With DFT (LDA), we obtain for Bi₂S₂Se (space group Immm, no. 71) a volume per atom of 29.6 Å³/atom.
Calculations on Fe₅Pt₄Ni (space group P4/mmm, no. 123) (+0.75% uniaxial strain along [001]) with DFT-HSE06 yield a volume per atom of 13.8 Å³/atom.
With MACE-MPA-0 (machine-learned potential), we obtain for Ti4Mn3Rh (space group P4/mmm) (-1.5% uniaxial strain along [110]) a volume per atom of 13.5 Å³/atom.
With DFT-PBEsol, we obtain for Nb₂Ti₄Ta₃ (space group P3̄m1, no. 164) (on the lattice of Nb2Ti4Mo3) an average nearest-neighbor distance of 2.599 angstrom and an average first-shell bond length around the Ta site of 2.898 angstrom.
With DFT-PBEsol, we obtain for Rb₂LiCrI₆ (space group P3̄m1, no. 164) a volume per atom of 37.0 Å³/atom.
Calculations on rock-salt AgCl (space group Fm-3m) with HSE06@PBE yield a calculated direct gap E_g,dir of 4.736 eV. When AgCl (Fm-3m) is measured, the smallest direct gap is 5.15 eV (single crystal, direct transition at zone centre).
Calculations on Hf₃ZrIn₂C₂ (space group P3̄m1, no. 164) (P-3m1 order with 17% unlike pairs) with DFT-r2SCAN yield an E_form of -0.87 eV atom⁻¹.
Calculations on SiGe₄C₃ (space group I4̄2m, no. 121) (+1.5% biaxial strain in the (100) plane) with PET-MAD-S 1.6 (machine-learned potential) yield a volume per atom of 14.3 Å³/atom.
Calculations on PbTl₂Se₂O₈ (space group R3̄m, no. 166) with DFT-HSE06 yield a calculated direct gap E_g,dir of 5.119 eV, a shear modulus (VRH average) of 7.03 GPa, a Young's modulus (Voigt–Reuss–Hill average) of 18.99 GPa, a single-crystal elastic constant C11 of 39.46 GPa, a single-crystal elastic constant C12 of 29.46 GPa and a single-crystal elastic constant C13 of 10.54 GPa.
With HSE12, we obtain for tantalum disulfide (TaS₂) (space group Fmm2, no. 42) (on the lattice of TaSe2) an electronic density of states near the Fermi level (within about 0.2 eV) of 0.644 states/eV per atom and an average v_F of 3.161 10⁵ m/s.
Calculations on Cu2HgGeS2Te2 (space group C2) with DFT-HSE06 yield a calculated direct gap E_g,dir of 0.655 eV.
Calculations on KVCl6 (space group F-43m) (+2% uniaxial strain along [111]) with DFT-HSE06 yield a calculated direct gap E_g,dir of 2.014 eV, an E(ε) − E(0) of 0.190 meV per atom and a stress along the uniaxial loading direction (positive for tension) of 0.140 GPa.
Calculations on BeHg₅Te₆ (space group P3m1, no. 156) with DFT-PBEsol yield a volume per atom of 32.5 Å³/atom.
With DFT-HSE06, we obtain for ZnAl₂SnO₆ (space group R3, no. 146) a volume per atom of 9.7 Å³/atom.
Calculations on Cu₂CdSiSe₂Te₂ (space group C2, no. 5) with DFT-r2SCAN yield a mean bond length between the Se site and its 4 nearest neighbours of 2.468 angstrom.
With PET-OMat-S (machine-learned potential), we obtain for Fe4RhGa5 (space group P4/mmm) a volume per atom of 12.5 Å³/atom.
With DFT-HSE06, we obtain for Be₂CuScTe₄ (space group I4̄2m, no. 121) a bulk elastic modulus of 52 GPa.
With HLE17, we obtain for Ti₃Pt₃Ge₂Si (space group Imm2, no. 44) a directional harmonic mean hole mass ⟨1/m_h*⟩⁻¹ of 0.803 m_0.
Calculations on Co₃Al₂ (space group R3̄m, no. 166) (+1.6% uniaxial strain along [0001]) with DFT-r2SCAN yield an electronic density of states near the Fermi level (within about 0.2 eV) of 0.620 states/eV per atom, a spin polarisation near the Fermi level of -39.13 %, a largest single-site spin moment (m_max) of 1.282 μB, an E(ε) − E(0) of 2.811 meV per atom and a stress along the uniaxial loading direction (positive for tension) of 4.364 GPa.
Calculations on YNiCu (space group Pmma, no. 51) with DFT-HSE06 yield a lowest zone-centre optic mode frequency (negative when imaginary) of 69.61 cm-1.
With DFT-HSE06, we obtain for Ta2Cu3 (space group I4/mmm) (remark: doubtful: it includes the strain energy of another functional's geometry) an E_form of 0.19 eV atom⁻¹.
Calculations on RuNiCo₆ (space group Pmm2, no. 25) with BEEF-vdW yield an electronic density of states near the Fermi level (within about 0.2 eV) of 1.051 states/eV per atom, a spin polarisation near the Fermi level of -28.84 % and a largest single-site spin moment (m_max) of 1.648 μB.
Calculations on ordered Ga₀.₆₂₅Al₀.₃₇₅As (space group R3m, no. 160) (-1% uniaxial strain along [11-20]) with DFT-r2SCAN yield a directional harmonic mean hole mass ⟨1/m_h*⟩⁻¹ of 0.189 m_0, an E(ε) − E(0) of 0.925 meV per atom and a stress along the uniaxial loading direction (positive for tension) of -1.246 GPa.
Calculations on Li₂CdSiS₂Se₂ (space group C2, no. 5) with PET-MAD-S 1.6 (machine-learned potential) yield a volume per atom of 22.1 Å³/atom.
Calculations on W₆Mo₃Cr₃C₇N₅ (space group P1, no. 1) (+1% biaxial strain in the (001) plane) with DFT-HSE06 yield an electronic density of states near the Fermi level (within about 0.4 eV) of 0.268 states/eV per atom, an E(ε) − E(0) of 4.743 meV per atom and a mean biaxial stress (tension positive) of 7.886 GPa.
Calculations on CsRbNiCl₅ (space group Imm2, no. 44) with PET-OMat-S (machine-learned potential) yield an E_form of -1.46 eV atom⁻¹.
With DFT-r2SCAN, we obtain for Au₈Zn₂Al (space group C2/m, no. 12) (-2% biaxial strain in the (100) plane) a calculated band gap of 0.00 eV.
Calculations on aluminum selenide (Al₂Se₃) (space group Pna2₁, no. 33) (at 6 GPa) with SCAN yield a calculated band gap of 1.28 eV. Experiment gives Al2Se3 (wurtzite, P63mc) at ambient pressure a band gap of 3.1 eV (298 K).
Calculations on CaPdAu (space group Imma, no. 74) with DFT-PBEsol yield an electronic density of states near the Fermi level (within about 0.2 eV) of 0.307 states/eV per atom, a shear modulus (VRH average) of 43.28 GPa, a Young's modulus (Voigt–Reuss–Hill average) of 114.2 GPa, a Poisson's ratio (Voigt–Reuss–Hill average) of 0.320, a longitudinal sound speed in the polycrystalline material of 4.082 km s⁻¹ and a transverse acoustic velocity v_T in polycrystalline form of 2.101 km s⁻¹.
With HSE06+D3(BJ), we obtain for C₆H₁₀INO₂ (space group P1̄, no. 2) (at 2 GPa) a calculated band gap of 4.99 eV.
Calculations on C5H4Br2OS2 (space group C2/c) with SevenNet-0+D3(BJ) (machine-learned potential) yield a volume per atom of 14.5 Å³/atom. In the lab, C5H4Br2OS2 (C2/c) shows a volume of 15.00 Å³/atom (100 K, diffraction).
Calculations on Ni6CuAgIn4 (space group I4/mmm) with DFT-r2SCAN (remark: doubtful: two programs disagree under PBEsol) yield a lattice parameter c of 17.30 angstrom.